Computed values

Q: What does PBEsol give for ordered NiGe0.5Si0.5 (space group Pmm2, orthorhombic) (+0.8% strain applied along the [001] axis)?
A: The lattice parameter a is 3.179 Å, the b-axis lattice constant is 3.179 Å, the c lattice constant is 4.792 Å, the density ρ is 7.479 g/cm³, the nearest-neighbor distance averaged over all atoms is 2.360 Å and the d_min(Ni–first shell) is 2.327 Å.

Task: estimate the PBEsol result for Zn3TeO6 (space group R3, rhombohedral) (under biaxial strain of -1.2% in the (0001) plane).
Answer: lattice parameter a 5.142 Å, c lattice constant 13.95 Å, density ρ 6.547 g/cm³, nearest-neighbor distance averaged over all atoms 1.961 Å, d_min(Te–first shell) 1.934 Å and maximum distance from Te to its first-shell neighbors 1.961 Å

Task: estimate the PBEsol result for Li4CaMgSi2 (space group R3m) (-2% biaxial strain in the (0001) plane).
Answer: lattice parameter a 4.399 Å, c lattice constant 25.93 Å, density ρ 1.701 g/cm³, nearest-neighbor distance averaged over all atoms 2.616 Å, d_min(Ca–first shell) 2.852 Å and maximum distance from Ca to its first-shell neighbors 3.353 Å

Q: What does LDA give for PbSnSeTe (space group P4/mmm, tetragonal) (at p = 4 GPa)?
A: The lattice parameter a is 4.260 Å, the c lattice constant is 5.998 Å, the density ρ is 8.123 g/cm³, the nearest-neighbor distance averaged over all atoms is 2.999 Å, the d_min(Te–first shell) is 2.999 Å and the maximum distance from Te to its first-shell neighbors is 3.012 Å.

Q: What does PBE give for In2BAs3 (space group P3m1) (+2% biaxial strain in the (0001) plane)?
A: The lattice parameter a is 4.150 Å, the c lattice constant is 10.07 Å, the density ρ is 5.144 g/cm³, the nearest-neighbor distance averaged over all atoms is 2.406 Å, the d_min(In–first shell) is 2.615 Å and the maximum distance from In to its first-shell neighbors is 2.667 Å.

Q: What does r²SCAN give for In2ScAlN4 (space group Cm, monoclinic) (+2% strain applied along the [100] axis)?
A: The lattice parameter a is 12.71 Å, the b-axis lattice constant is 3.396 Å, the c lattice constant is 5.920 Å, the density ρ is 5.290 g/cm³, the nearest-neighbor distance averaged over all atoms is 2.017 Å and the d_min(Sc–first shell) is 2.056 Å.

Q: What does PBEsol give for Sr2CaMoO6 (space group Fm-3m, cubic) (at p = 2 GPa)?
A: The lattice parameter a is 8.182 Å, the density ρ is 4.939 g/cm³, the nearest-neighbor distance averaged over all atoms is 2.128 Å, the d_min(O–first shell) is 1.900 Å, the maximum distance from O to its first-shell neighbors is 1.900 Å and the relative volume variation is -1.516 %.

Q: What does PBEsol give for Pt3NiAl4 (space group R3) (-1.2% biaxial strain in the (0001) plane)?
A: The lattice parameter a is 6.725 Å, the c lattice constant is 8.412 Å, the density ρ is 11.37 g/cm³, the nearest-neighbor distance averaged over all atoms is 2.503 Å, the d_min(Pt–first shell) is 2.496 Å and the maximum distance from Pt to its first-shell neighbors is 2.976 Å.

Task: estimate the PBE+D3(BJ) result for LaAgSeTe (space group R3m, rhombohedral) (remark: doubtful: the cell's symmetry or starting geometry may have kept it from a lower structure).
Answer: lattice parameter a 4.585 Å, c lattice constant 18.13 Å, density ρ 6.845 g/cm³, nearest-neighbor distance averaged over all atoms 2.871 Å, d_min(Ag–first shell) 2.821 Å and maximum distance from Ag to its first-shell neighbors 2.821 Å

Q: What does r²SCAN give for ordered Ta0.4Nb0.6As (space group C2/m, monoclinic) (at p = 3 GPa)?
A: The lattice parameter a is 12.55 Å, the b-axis lattice constant is 3.410 Å, the c lattice constant is 9.285 Å, the density ρ is 9.177 g/cm³, the nearest-neighbor distance averaged over all atoms is 2.575 Å and the d_min(Ta–first shell) is 2.536 Å.

Task: estimate the PBEsol result for Li2Pt (space group P6/mmm) (remark: doubtful).
Answer: lattice parameter a 4.143 Å
In experiments on it, a = 4.189, c = 2.663 Å (powder X-ray diffraction).

Task: estimate the PBE result for Ca2WMoO8 (space group C2).
Answer: lattice parameter a 11.44 Å, b-axis lattice constant 6.560 Å, c lattice constant 4.971 Å, density ρ 4.732 g/cm³, nearest-neighbor distance averaged over all atoms 1.912 Å and conventional unit-cell parameter β 113.4 degrees

Q: What does PBEsol give for a sheet of Cr3Se4?
A: The lattice parameter a is 3.591 Å, the nearest-neighbor distance averaged over all atoms is 2.500 Å and the geometric thickness (center to center of the outermost atoms) is 9.027 Å.

Task: estimate the PBEsol result for wurtzite AlN (space group P63mc, hexagonal) (+1.5% strain applied along the [11-20] axis).
Answer: lattice parameter a 3.115 Å, c lattice constant 4.967 Å, density ρ 3.231 g/cm³, nearest-neighbor distance averaged over all atoms 1.893 Å, d_min(Al–first shell) 1.893 Å and maximum distance from Al to its first-shell neighbors 1.905 Å
As measured, unstrained AlN (hP4, P63mc) has a = 3.11 Å. As measured, unstrained AlN (hexagonal, P63mc) has a density of 3.255 g/cm³ (298 K).

Task: estimate the PBE result for wurtzite CdS (space group P63mc, hexagonal).
Answer: lattice parameter a 4.189 Å, c lattice constant 6.817 Å, density ρ 4.632 g/cm³ and nearest-neighbor distance averaged over all atoms 2.561 Å
As measured, CdS (P63mc) has a = 4.136, c = 6.714 Å and a density of 4.82 g/cm³ (hexagonal, 298 K).

Task: estimate the PBE+U result for Rb5Fe2VO6 (space group I-42d, tetragonal).
Answer: lattice parameter a 8.858 Å and c lattice constant 15.04 Å